{"formula": "trigonal SnGe5", "sg": "P3m1, No. 156", "case": "at 3 GPa", "xc": "DFT-LDA", "remark": "without LO-TO splitting", "maximum zone-center phonon frequency (no LO-TO splitting) [1/cm]": 295}
{"formula": "trigonal Na2SnSTe2", "sg": "P3m1, No. 156", "case": "on the lattice of Ag2SnSTe2", "xc": "r2SCAN+SOC", "density of states within about 0.2 eV of the Fermi energy [states/eV per atom]": 0.510}
{"formula": "tetragonal Ba3Hf2S7", "sg": "I4/mmm, No. 139", "xc": "vdW-DF-cx", "me* [m₀]": 0.25}
{"formula": "CuSiP2", "sg": "I-42d", "xc": "r2SCAN meta-GGA", "ρ [g/cm³]": 3.597, "average nearest-neighbour interatomic distance [Å]": 2.256, "a-axis length [Å]": 5.259, "c-axis length [Å]": 10.26, "mean distance between the silicon site and the 4 closest atoms [Å]": 2.262}
{"formula": "hexagonal TiGe", "sg": "P6_3/mmc, No. 194", "xc": "TM", "V/N [Å^3/atom]": 17.5}
{"formula": "tetragonal CaAg4Zn2", "sg": "I4/mmm, No. 139", "xc": "r2SCAN+SOC", "V/N [Å^3/atom]": 18.3}
{"formula": "triclinic ZnInAlSeS3", "sg": "P1, No. 1", "xc": "DFT (PBEsol)", "remark": "doubtful", "reciprocal of the direction-averaged inverse hole effective mass [m₀]": 0.482}
{"formula": "Mn6N", "sg": "P-31m", "xc": "r2SCAN meta-GGA", "a-axis length [Å]": 4.417, "c-axis length [Å]": 4.062, "ρ [g/cm³]": 8.316, "average nearest-neighbour interatomic distance [Å]": 1.855}
{"formula": "orthorhombic Ir6Zn3ZrAl2", "sg": "Immm, No. 71", "case": "+0.75% biaxial strain in the (100) plane", "xc": "HISS", "computed band-gap energy [eV]": 0.00}
{"formula": "WV2C3", "sg": "Amm2", "xc": "PET-OMat-S (machine-learned potential)", "remark": "without LO-TO splitting", "maximum zone-center phonon frequency (no LO-TO splitting) [1/cm]": 610}
{"formula": "orthorhombic Rb2HgBi", "sg": "Cmcm, No. 63", "xc": "rev-vdW-DF2", "computed band-gap energy [eV]": 0.00}
{"formula": "trigonal CTiV", "sg": "P3m1, No. 156", "case": "1 + 1 superlattice", "xc": "r2SCAN meta-GGA", "computed band-gap energy [eV]": 0.00}
{"formula": "InGaSe2", "sg": "C2/c", "xc": "HSE06 hybrid DFT", "a-axis length [Å]": 10.37, "lattice constant b [Å]": 8.493, "c-axis length [Å]": 6.279, "ρ [g/cm³]": 5.107, "average nearest-neighbour interatomic distance [Å]": 2.593, "angle β between the conventional lattice vectors a and c [deg]": 126.3}
{"formula": "orthorhombic NiCu", "sg": "Pmmn, No. 59", "xc": "PET-OMat-S (machine-learned potential)", "V/N [Å^3/atom]": 11.2}
{"formula": "cinnabar-type mercuric selenide", "xc": "r2SCAN meta-GGA", "max. Γ phonon freq. (computed cell) [1/cm]": 227.2}
{"formula": "tetragonal Y3PtZn2", "sg": "P4/mmm, No. 123", "xc": "BLYP", "formation energy [eV/atom]": -0.79}
{"formula": "HgZnSSe", "sg": "P3m1", "case": "+2% biaxial strain in the (0001) plane", "xc": "AM05", "V/N [Å^3/atom]": 24.7}
{"formula": "monoclinic MgCd2HgTe4", "sg": "Pm, No. 6", "case": "at 2 GPa", "xc": "PBE0", "V/N [Å^3/atom]": 33.3}
{"formula": "tetragonal Ba2Ga", "sg": "I4/mcm, No. 140", "xc": "HSE06 hybrid DFT", "V/N [Å^3/atom]": 44.7}
{"formula": "trigonal YTlPbI6", "sg": "P312, No. 149", "xc": "r2SCAN+SOC", "reciprocal of the direction-averaged inverse hole effective mass [m₀]": 1.412}
{"formula": "cubic boron phosphide", "case": "-2% biaxial strain in the (110) plane", "xc": "HSE06 hybrid DFT", "computed direct band gap [eV]": 4.146, "lab value": "BP (F-43m): smallest direct gap 4.25 eV (film, photo- and electroreflectance)"}
{"formula": "rhombohedral FrBe2BO3F2", "sg": "R32, No. 155", "xc": "PET-MAD-S 1.6 (machine-learned potential)", "V/N [Å^3/atom]": 14.2}
{"formula": "ZrS3", "sg": "P21/m", "case": "+3% uniaxial strain along [010], other dimensions held", "xc": "PET-OMat-S+D3(BJ) (machine-learned potential)", "remark": "without LO-TO splitting", "maximum zone-center phonon frequency (no LO-TO splitting) [1/cm]": 518, "lab value": "unstrained ZrS3 (P21/m): highest zone-centre phonon 530 cm⁻¹ (Raman)"}
{"formula": "beta-silicon nitride", "sg": "P6_3/m, No. 176", "xc": "TPSSh", "computed direct band gap [eV]": 5.535, "lab value": "Si3N4 (γ, spinel, Fd-3m): band gap 5.05 eV"}